C5H16Cl2MgO9P2 (P-1): theory against experiment

### Volume
| source | value | notes |
|---|---|---|
| r2SCAN+rVV10 | 9.86 Å³/atom | calculated |
| expt. | 10.32 Å³/atom | 120 K, diffraction |